Computed values

Formula; Symmetry; Case; Functional; Calculated band gap Eg [eV]; experiment
GaAlN2; Cm; -; WC; 3.0; -
rhombohedral CoRh3P4S4; R3; -; DFT-r2SCAN; 1.4; -
C6H6In2F2O4; P-1; -; ωB97X; 9.4; -
orthorhombic ZnSnP14; Pnma; -1.5% [010] uniaxial strain; r2SCAN0; 2.7; unstrained ZnSnP14 (Pnma): band gap 1.6 eV
Ca3Ta2O3Te4; P63; -; DFT-r2SCAN; 0.0; -
trigonal In3Al3P2As4; P3m1; -; Hartree-Fock; 6.8; -
tetragonal CdZn2HgS4; I-4; constrained to the CdZn2HgSe4 lattice; DFT-HSE06; 1.6; -
tetragonal W5Ta4Co; P4/mmm; -; SOGGA11; 0.0; -
tetragonal CaAu4In2; I4/mmm; -3% biaxial strain parallel to (100); DFT-HSE06; 0.0; -
tetragonal Mo2B; I4/mcm; -0.5% biaxial strain parallel to (001); DFT-r2SCAN; 0.0; unstrained Mo2B (I4/mcm): band gap 0 eV (a metal, no gap)
Rb2KAs; P63/mmc; +1% biaxial strain in the (0001) plane; DFT (LDA); 0.0; -
cubic InSnBi; P-43m; constrained to the AuSnBi lattice; DFT-HSE06; 0.0; -
orthorhombic Hf2Nb3MoN6; Amm2; -; MS-B86bl; 0.0; -
monoclinic Pb6Se5Te; C2/m; at 2 GPa; revM06; 2.0; -
monoclinic ZrTi6C2N5; Cm; under uniaxial strain of -3% in the [010] direction, other dimensions fixed; DFT (LDA); 0.0; -
tetragonal K2LaReN4; I-4; -; DFT-PBEsol; 2.0; -
trigonal ZrTaSe2Te2; P-3m1; at 0.5 GPa; r2SCAN+D3(BJ); 0.0; -
trigonal HgMg7S6Se2; P3m1; -; DFT-HSE06; 2.4; -
orthorhombic PbZrO3; Pbam; +3% biaxial strain parallel to (001); DD-PBE0; 4.1; -
rhombohedral In7P2As3Sb2; R3m; -; DFT-HSE06; 0.0; -
cubic SrNiO3; Pm-3m; -; r2SCAN+rVV10; 0.0; -
Ni2W2Si3Ge; P4mm; +1.5% shear strain between [100] and [001]; GAM; 0.0; -
CuCdGaS3; Cm; P1 order with 57% unlike pairs; DFT-HSE06; 1.5; -
LiAlO2; R3m; -; DFT-PBEsol; 2.0; -